{"formula": "Sc3AlN4 (scandium aluminum nitride)", "sg": "R-3m", "xc": "r2SCAN meta-GGA", "second-order elastic constant C33 [GPa]": 490.2, "second-order elastic constant C44 [GPa]": 150.8, "Poisson's ratio from the Hill-averaged bulk and shear moduli": 0.214, "longitudinal wave velocity of the polycrystalline aggregate [km s⁻¹]": 10.12, "polycrystalline transverse sound velocity [km s⁻¹]": 6.102, "Debye temperature (elastic) [K]": 912.5}
{"formula": "GaBNP", "sg": "P3m1", "xc": "DFT (PBE)", "second-order elastic constant C33 [GPa]": 414.3, "second-order elastic constant C44 [GPa]": 88.15, "Poisson's ratio from the Hill-averaged bulk and shear moduli": 0.195, "calculated Vickers hardness (empirical relation) [GPa]": 17.90, "longitudinal wave velocity of the polycrystalline aggregate [km s⁻¹]": 8.517, "polycrystalline transverse sound velocity [km s⁻¹]": 5.244}
{"formula": "ε-indium monoselenide", "xc": "PBE+D3(BJ)", "second-order elastic constant C33 [GPa]": 33.10, "second-order elastic constant C44 [GPa]": 10.31}
{"formula": "Ga2ScAlO6", "sg": "R3", "xc": "DFT (PBE)", "second-order elastic constant C33 [GPa]": 297.4, "second-order elastic constant C44 [GPa]": 79.62, "Poisson's ratio from the Hill-averaged bulk and shear moduli": 0.300, "longitudinal wave velocity of the polycrystalline aggregate [km s⁻¹]": 7.857, "polycrystalline transverse sound velocity [km s⁻¹]": 4.198, "Debye temperature (elastic) [K]": 644.3}
{"formula": "wurtzite boron phosphide", "xc": "DFT (PBEsol)", "second-order elastic constant C33 [GPa]": 465.3, "second-order elastic constant C44 [GPa]": 133.9}
{"formula": "tetragonal germanium dioxide", "xc": "DFT (PBEsol)", "second-order elastic constant C33 [GPa]": 535.9, "second-order elastic constant C44 [GPa]": 141.8, "Poisson's ratio from the Hill-averaged bulk and shear moduli": 0.258, "longitudinal wave velocity of the polycrystalline aggregate [km s⁻¹]": 8.124, "polycrystalline transverse sound velocity [km s⁻¹]": 4.637, "Debye temperature (elastic) [K]": 726.3, "measured": "C33 599.4 GPa (single crystal, ultrasonics), C44 161.5 GPa (rutile structure, 298 K), Poisson's ratio 0.26 (tetragonal), longitudinal speed of sound 8.56 km/s (rutile, 293 K, Hill average of single-crystal elastic constants, ultrasonic pulse), transverse speed of sound 4.85 km/s (rutile, polycrystal), Debye temperature 773.3 K (rutile, 293 K, from elastic constants, Hill average of single-crystal elastic constants, ultrasonic pulse)"}
{"formula": "SnGe3 (tin germanide)", "sg": "P-4m2", "xc": "DFT (PBEsol)", "second-order elastic constant C33 [GPa]": 94.41, "second-order elastic constant C44 [GPa]": 44.55, "Poisson's ratio from the Hill-averaged bulk and shear moduli": 0.244, "calculated Vickers hardness (empirical relation) [GPa]": 5.435, "longitudinal wave velocity of the polycrystalline aggregate [km s⁻¹]": 4.423, "polycrystalline transverse sound velocity [km s⁻¹]": 2.572}
{"formula": "intermetallic Ta2Al3", "sg": "P4/m", "case": "in the Ta2Ga3 lattice", "xc": "DFT (PBEsol)", "second-order elastic constant C33 [GPa]": 234.3, "second-order elastic constant C44 [GPa]": 122.3}
{"formula": "Rb2InGaSe4", "sg": "I-42m", "xc": "AM05", "second-order elastic constant C33 [GPa]": 73.54, "second-order elastic constant C44 [GPa]": 9.30}
{"formula": "Ca2ZrTiO6", "sg": "P4/mmm", "xc": "DFT (PBE)", "second-order elastic constant C33 [GPa]": 322.1, "second-order elastic constant C44 [GPa]": 75.13}
{"formula": "ilmenite potassium metaantimonate", "xc": "DFT (PBEsol)", "second-order elastic constant C33 [GPa]": 88.01, "second-order elastic constant C44 [GPa]": 23.66, "Poisson's ratio from the Hill-averaged bulk and shear moduli": 0.295, "longitudinal wave velocity of the polycrystalline aggregate [km s⁻¹]": 5.117, "polycrystalline transverse sound velocity [km s⁻¹]": 2.760, "Debye temperature (elastic) [K]": 368.1}
{"formula": "ScInGa2O6 (scandium indium gallium oxide)", "sg": "R3", "xc": "DFT (PBEsol)", "second-order elastic constant C33 [GPa]": 283.8, "second-order elastic constant C44 [GPa]": 75.44, "Poisson's ratio from the Hill-averaged bulk and shear moduli": 0.322, "longitudinal wave velocity of the polycrystalline aggregate [km s⁻¹]": 7.061, "polycrystalline transverse sound velocity [km s⁻¹]": 3.615, "Debye temperature (elastic) [K]": 543.4}
{"formula": "Ba2SrO3 (barium strontium oxide)", "sg": "P-3m1", "xc": "DFT (PBE)", "second-order elastic constant C33 [GPa]": 129.4, "second-order elastic constant C44 [GPa]": 43.08}
{"formula": "yttrium oxide (Y2O3)", "sg": "P-4m2", "xc": "r2SCAN meta-GGA", "second-order elastic constant C33 [GPa]": 216.7, "second-order elastic constant C44 [GPa]": 26.75, "Poisson's ratio from the Hill-averaged bulk and shear moduli": 0.321, "longitudinal wave velocity of the polycrystalline aggregate [km s⁻¹]": 6.154, "polycrystalline transverse sound velocity [km s⁻¹]": 3.162, "Debye temperature (elastic) [K]": 421.6, "measured": "Y2O3 (Ia-3): Poisson's ratio 0.296 (ceramic, dynamic elastic sphere resonance), transverse speed of sound 3.712 km/s (polycrystal, 99.7% dense, ultrasonic), Debye temperature 451 K; Y2O3 (cubic, Ia-3): longitudinal speed of sound 6.66 km/s (polycrystal, 298 K, resonance)"}
{"formula": "YInAlN3", "sg": "P3m1", "xc": "DFT (PBE)", "second-order elastic constant C33 [GPa]": 361.9, "second-order elastic constant C44 [GPa]": 79.08, "hole effective mass (harmonic mean over directions) [m_e]": 0.722}
{"formula": "InBSb2", "sg": "P-4m2", "xc": "DFT (PBEsol)", "second-order elastic constant C33 [GPa]": 107.2, "second-order elastic constant C44 [GPa]": 36.54, "Poisson's ratio from the Hill-averaged bulk and shear moduli": 0.305, "calculated Vickers hardness (empirical relation) [GPa]": 4.224, "longitudinal wave velocity of the polycrystalline aggregate [km s⁻¹]": 4.065, "polycrystalline transverse sound velocity [km s⁻¹]": 2.154}